DFT results

PET-OMAD-S (machine-learned potential) gives Nb₂W₃Mo₆ (space group No. 12) a lowest zone-center optical phonon frequency (negative if imaginary) of 61.27 1/cm.

r2SCAN gives the (110) surface of Au3In3Sn2 (space group Pmm2) (7.1 Å film) (remark: doubtful: it includes the strain energy of another functional's geometry) a surface energy σ of 0.4 J/m2.

PBEsol gives phosphorus substituting for oxygen in MoO₂ (space group No. 225) (1 in 32) (remark: doubtful: the cell isn't fully relaxed) a substitutional energy of 6.2 eV.

evGW@r2SCAN gives Ba3Ca3AsP5 (space group R3) a calculated energy band gap of 1.3 eV.

r2SCAN gives La₆In₂Au₁₀Ag₃Ga₉ (space group No. 5) (middle pair) a density of electronic states g(E) within roughly 0.4 eV on either side of the Fermi level of 0.494 states/eV per atom.

r2SCAN-L gives Y₆Ge₂Se₃S (space group No. 2) a density of electronic states g(E) within roughly 0.4 eV on either side of the Fermi level of 0.293 states/eV per atom.

MACE-MPA-0 (machine-learned potential) predicts that Pd2PtSn4 (space group C2/m) has a mean atomic volume of 22 Å3/atom.

PET-OMAD-S (machine-learned potential) gives Hf₂N (space group No. 164) a bulk modulus of 169 GPa.

HISS+SOC gives a (1 1 0)-oriented Ba₂Bi₂S₅ surface (space group No. 12) (9.7 Å film) (remark: doubtful: it includes the strain energy of another functional's geometry) a surface energy σ of 0.3 J/m2.

r2SCAN predicts that a (11-20)-oriented InAl₄N₂P₃ surface (space group No. 160) (5.5 Å film) has an ionisation energy of 5.4 eV.

HSE06 predicts that a film with its surfaces parallel to the (001) planes of InVO₄ (about 7 Å thick) has an ionisation energy of 7.4 eV.

PBEsol+SOC predicts that the (0001) surface of U2N3 (space group P-3m1) (11.3 Å film) has a density of electronic states g(E) within roughly 0.2 eV on either side of the Fermi level of 1.301 states/eV per atom, a largest local spin magnetic moment μ_spin of 1.288 μ_B and a largest magnitude of the atomic orbital moment μ_L of 1.304 μ_B.

HSE06 gives Rb substituting for Ba in BaMg2AgGa (space group I4mm) (1 in 5) a substitutional energy of 1.5 eV.

As measured, Mg2Ga (P-62c) has a volume of 20.15 Å³/atom (diffraction). r2SCAN predicts that Mg₂Ga (space group No. 189) has a mean atomic volume of 20 Å3/atom.

rVV10 gives neutral antisite tellurium on the sulfur sublattice (site 3 of 3) in In₂Ga₂S₃Te (space group No. 156) (32-atom cell, from the pure elements) a formation energy of 0.6 eV.

PBEsol gives the (100) surface of Ti2NbC (space group C2/m) (9.9 Å film) a density of electronic states g(E) within roughly 0.2 eV on either side of the Fermi level of 1.049 states/eV per atom.

PBEsol predicts that gallium substituting for tin in Ag₆InSn (space group No. 187) (1 in 6) has a density of electronic states g(E) within roughly 0.4 eV on either side of the Fermi level of 0.286 states/eV per atom.

HSE06 gives a (1 1 0)-oriented Ta₈Au surface (space group No. 139) (20.4 Å film) a calculated energy band gap of 0.0 eV.

r2SCAN predicts that the (001) surface of Hf2TiC2 (space group C2/m) (11.7 Å film) has an E_vac − E_F of 2.8 eV.

r2SCAN gives the (001) surface of Nb8W2Mo (space group C2/m) (12.2 Å film) a density of electronic states g(E) within roughly 0.2 eV on either side of the Fermi level of 0.902 states/eV per atom.

r2SCAN gives bismuth substituting for strontium in antiferrodistortive SrTiO₃ (1 in 8) (remark: doubtful) a net spin magnetic moment per cell of 0.451 μ_B and a largest local spin magnetic moment μ_spin of 0.058 μ_B.

LDA gives Pt5Pd (space group P4/mmm) a density of electronic states g(E) within roughly 0.2 eV on either side of the Fermi level of 1.875 states/eV per atom.

r2SCAN predicts that a neutral silicon monovacancy (site 1 of 6) in SnSi₃C (space group No. 160) (40-atom cell) has a density of electronic states g(E) within roughly 0.4 eV on either side of the Fermi level of 0.154 states/eV per atom.

PBEsol gives Ca2Pt4Zn3Ga (space group P-4m2) a density of electronic states g(E) within roughly 0.4 eV on either side of the Fermi level of 0.334 states/eV per atom.

MACE-MPA-0 (machine-learned potential) predicts that a neutral oxygen monovacancy in Pu₂O₂S (space group No. 164) (30-atom cell, from the pure elements) has a formation energy of 5.5 eV.

LDA gives the (010) surface of BaTa2O6 (space group C2/m) (7.8 Å film) an ionisation energy of 6.3 eV.

PBEsol gives a neutral Ni-on-Rh antisite in TiRh2Ni (space group P4/mmm) (32-atom cell) a density of electronic states g(E) within roughly 0.4 eV on either side of the Fermi level of 0.887 states/eV per atom.

WC predicts that CdZn2STe2 (space group C222) has a calculated E_LUMO − E_HOMO of 0.000 eV.

TPSS gives Ti2WGa2 (space group P4/mbm) (remark: doubtful: it includes the strain energy of another functional's geometry) a formation energy of -0.3 eV/atom.

PBEsol predicts that La₂AuGe (space group No. 123) has a density of electronic states g(E) within roughly 0.4 eV on either side of the Fermi level of 0.836 states/eV per atom.

r2SCAN+SOC gives a (1 1 0)-oriented La₂IrPd surface (space group No. 225) (5.0 Å film) (remark: doubtful: it includes the strain energy of another functional's geometry) a surface energy σ of 0.7 J/m2.

BEEF-vdW predicts that the (101) surface of Hf4CuZn (space group P4/mcc) (7.9 Å film) has a calculated energy band gap of 0.0 eV.